Computed values

* α-FeSO₄, +2.4% axial strain in the [100] direction: MACE-MPA-0 (machine-learned potential) atomic volume 12.3 Å³ per atom; vs measured: unstrained FeSO4 (Pnma): volume 11.81 Å³/atom (293 K, diffraction)
* Mg2OsH6 (Fm-3m): PW91 atomic volume 8.2 Å³ per atom
* trigonal Sb₄Al₂P₃As₃ (No. 156): PBE+D3(BJ) atomic volume 27.6 Å³ per atom
* rhombohedral Mg₅Zn₃O₈ (No. 160): MACE-MPA-0+D3(BJ) (machine-learned potential) atomic volume 9.6 Å³ per atom
* AgInI2 (I4/mcm), -1% biaxial strain in the (110) plane: PBEsol atomic volume 30.9 Å³ per atom
* cubic Ag₃Sb (No. 221): PET-OMat-S (machine-learned potential) atomic volume 19.7 Å³ per atom; vs measured: Ag3Sb (Pmm2): volume 18.93 Å³/atom (diffraction)
* ThGa2 (P6/mmm), -1.5% biaxial strain in the (0001) plane: PBEsol atomic volume 21.2 Å³ per atom; vs measured: unstrained ThGa2 (P6/mmm): volume 22.17 Å³/atom (diffraction)
* trigonal LaScO₃ (No. 156), at 2 GPa: PBE atomic volume 13.9 Å³ per atom; vs measured: LaScO3 (Pnma) at ambient pressure: volume 13.31 Å³/atom (diffraction)
* orthorhombic TiSO₅ (No. 62): PBEsol atomic volume 13.7 Å³ per atom; vs measured: volume 12.95 Å³/atom (298 K, diffraction)
* tetragonal LiAuSb (No. 129): r2SCAN+rVV10 atomic volume 22.0 Å³ per atom
* SrCaHf2O6 (P4/mmm): PBE+U atomic volume 14.0 Å³ per atom
* tetragonal WGeSi (No. 99): PBEsol atomic volume 14.1 Å³ per atom
* cubic Cu₂AuSn (No. 225): r2SCAN atomic volume 15.7 Å³ per atom
* antifluorite Li₆CoO₄: rigid-ion Morse (force field) atomic volume 9.1 Å³ per atom
* rhombohedral Ag₃BiS₃ (No. 161): PBE atomic volume 23.7 Å³ per atom
* tetragonal CaTiO₃ (No. 99): PBE+U atomic volume 12.2 Å³ per atom; vs measured: CaTiO3 (Pnma): volume 11.17 Å³/atom (diffraction)
* hexagonal RhCo (No. 187): MACE-MPA-0 (machine-learned potential) atomic volume 12.9 Å³ per atom
* orthorhombic InAlAsBi (No. 25): PBEsol+D3 atomic volume 29.7 Å³ per atom
* monoclinic Ge₂Si₃ (No. 12), +1.2% isotropic strain within the (001) plane: PET-OMAD-S (machine-learned potential) atomic volume 21.3 Å³ per atom
* cubic LiCl (No. 216): rev-vdW-DF2 atomic volume 20.6 Å³ per atom; vs measured: LiCl (Fm-3m): volume 17.00 Å³/atom (diffraction)
* orthorhombic PbPdS₂ (No. 74): SevenNet-0 (machine-learned potential) (remark: doubtful: it relaxed to a cell whose proportions differ from the given one's by over 8%) atomic volume 23.6 Å³ per atom
* monoclinic Ge₃Si₃N₈ (No. 9), -0.5% isotropic strain within the (100) plane: PBEsol atomic volume 11.4 Å³ per atom
* trigonal RuCo (No. 156): PBEsol atomic volume 11.9 Å³ per atom
* h-MgO (No. 194): PET-MAD-S 1.6+D3(BJ) (machine-learned potential) atomic volume 10.9 Å³ per atom; vs measured: MgO (Fm-3m): volume 9.34 Å³/atom (diffraction)